Simulation summary

Within DFT (PBEsol), cubic AlFeLa2O6 in Fm-3m (remark: doubtful: the run may have ended in a false, metastable or unconverged electronic or spin state) is found to have a volume per atom of 11.3 Å^3/atom. Within PBE0, monoclinic Cl6K5Rb in C2/m is found to have a theoretical smallest valence-to-conduction band gap at the same k-point of 7.222 eV. Within DFT (PBE), Pd5BiSn in R3m is found to have a mean density of states in a window of roughly ±0.2 eV centred on EF of 0.508 states/eV per atom. tetragonal Al3As2P in I-4m2 (uniaxial strain ε = +2.25% along [100]) was studied in DFT-LDA, where its strain-induced change in total energy equals 3.729 meV atom⁻¹ and its stress along the uniaxial loading direction (positive for tension) equals 2.466 GPa. Within DFT-LDA, monoclinic InSe4V in P2_1/c (↑↓↑↓ spin stacking of (001) planes) is found to have a mean density of states in a window of roughly ±0.4 eV centred on EF of 0.667 states/eV per atom and a maximum atom-resolved spin moment of 0.650 Bohr magnetons. Within DFT (PBEsol), trigonal O8SiSn2Zr in P3m1 is found to have a formation energy of -2.09 eV atom⁻¹. Within optB88-vdW, NiAu in R-3m (-3% biaxial strain in the (0001) plane) is found to have a magnetic moment per atom of 0.19 μB per atom. Within r2SCAN meta-GGA, cubic AgAlCu2 in F-43m is found to have a formation energy of -0.05 eV atom⁻¹. Within PET-OMat-S (machine-learned potential), RuCo4Si10 in R-3m is found to have a GH of 64.09 GPa, a Hill-averaged Young's modulus of 169.9 GPa, a stiffness matrix element C11 of 242.1 GPa, a stiffness matrix element C12 of 111.8 GPa, a stiffness matrix element C13 of 125.1 GPa and a stiffness matrix element C33 of 253.4 GPa. K2NiF4-type O4SnSr2 in I4/mmm (biaxially strained by -1% in the (001) plane) was studied in r2SCAN meta-GGA, where its theoretical smallest valence-to-conduction band gap at the same k-point equals 4.015 eV. As measured, unstrained O4SnSr2 (Cmce) has an optical gap of 4.6 eV (roughly, at an unstated temperature, by optical absorption). trigonal Li2MnN2 in P-3m1 (uniaxial strain ε = +1.5% along [1-100]) was studied in HSE06 hybrid DFT, where its theoretical Eg equals 1.81 eV. Within DFT (PBEsol), trigonal CNNbW in P3m1 is found to have a mean density of states in a window of roughly ±0.2 eV centred on EF of 0.248 states/eV per atom and a Fermi velocity averaged over the Fermi surface of 3.924 10⁵ m/s. full-Heusler AlCo2Cr ((111)-plane biaxial strain: +1.5%, cell clamped out of plane) was studied in DFT (PBEsol) (remark: doubtful), where its strain-induced change in total energy equals 8.132 meV atom⁻¹. trigonal N4TaTi2W in P3m1 (biaxially strained by -1.5% in the (0001) plane) was studied in DFT (PBE), where its mean density of states in a window of roughly ±0.2 eV centred on EF equals 0.390 states/eV per atom. SnSb2Te4 in R-3m (-2.4% uniaxial strain along [11-20]) was studied in rev-vdW-DF2, where its strain-induced change in total energy equals 3.069 meV atom⁻¹ and its stress along the uniaxial loading direction (positive for tension) equals -1.261 GPa. tetragonal Al4Co2IrNi in P4/mmm was studied in DFT (PBEsol), where its formation energy equals -0.71 eV atom⁻¹. Within DFT (PBEsol), hexagonal AgCaGe in P-62m (biaxially strained by +1.5% in the (0001) plane) is found to have a volume per atom of 21.1 Å^3/atom. Within TPSS, trigonal N3NbZr2 in P-3m1 (at the lattice parameters of HfZr2N3) is found to have a mean density of states in a window of roughly ±0.2 eV centred on EF of 0.391 states/eV per atom. Within HSE06 hybrid DFT, monoclinic O7ScSi2Y in C2 (uniaxial ε_[100] = +2%, ε⊥ = 0) is found to have a theoretical smallest valence-to-conduction band gap at the same k-point of 6.688 eV. Within PBEsol+D3, MgCdZn2O4 in P1 (P1 order with 73% unlike pairs) (remark: doubtful: it includes the strain energy of another functional's geometry) is found to have an energy difference ΔE with respect to the Cm ordered configuration of -9.392 meV atom⁻¹. Si2CO6 in C2 (-1% uniaxial strain along [010]) was studied in DFT (PBE), where its maximum first-shell bond length around oxygen equals 1.622 Å and its mean transverse strain ε_trans equals 0.254 %. Within PBEsol+D3(BJ), rhombohedral Bi2Te3 in R-3m (remark: doubtful: the gap is so narrow that the bands may be crossed or inverted) is found to have a theoretical smallest valence-to-conduction band gap at the same k-point of 0.142 eV. Measurements on it find a smallest direct gap of 0.18 eV. tetragonal Hf2LaNaO6 in I-42m was studied in HSE06@PBE, where its theoretical smallest valence-to-conduction band gap at the same k-point equals 6.118 eV. NaFe5O8 in R-3m was studied in r2SCAN meta-GGA, where its magnetic moment per atom equals 0.36 μB per atom. Within DFT-LDA, rhombohedral Mo2O11V2 in R-3m (remark: doubtful) is found to have a direction-averaged hole mass mh (harmonic mean) of 2.007 mₑ. Within DFT (PBE), monoclinic C4GeSi5 in Cm (uniaxial strain ε = -0.5% along [100]) is found to have a volume per atom of 12.1 Å^3/atom. Within GFN1-xTB (tight binding), monoclinic AsIn4P3 in Cm (biaxially strained by +1% in the (010) plane) is found to have a strain-induced change in total energy of 1.657 meV atom⁻¹ and a direction-averaged in-plane stress σip (positive for tension) of 1.007 GPa. tetragonal InN2Sc in P-4m2 (biaxially strained by -1% in the (001) plane) was studied in DFT (PBEsol), where its εzz (z normal to the (001) plane) equals 1.437 %. trigonal GaInN2 in P3m1 (biaxially strained by -2% in the (0001) plane) was studied in DFT (PBEsol), where its volume per atom equals 13.0 Å^3/atom. monoclinic Ga5InN6 in Cm (biaxially strained by +1% in the (001) plane) was studied in SevenNet-0 (machine-learned potential), where its volume per atom equals 12.5 Å^3/atom. orthorhombic MoS4Se4W3 in Pmm2 (P = 1 GPa) was studied in HSE06@PBE, where its theoretical Eg equals 1.21 eV. Within DFT-LDA, rhombohedral MgO6PtSr3 in R-3c (uniaxial strain ε = +1.6% along [1-100]) is found to have a lattice constant a of 9.579 Å, a unit-cell edge length c of 10.98 Å, a calculated density of 6.673 g/cm3, an average nearest-neighbor distance ⟨dNN⟩ of 2.137 Å, a min. Mg–1NN distance of 2.137 Å and a maximum first-shell bond length around magnesium of 2.150 Å. In the lab, unstrained MgO6PtSr3 (R-3c) shows a = 9.643, c = 11.111 Å (293 K, diffraction).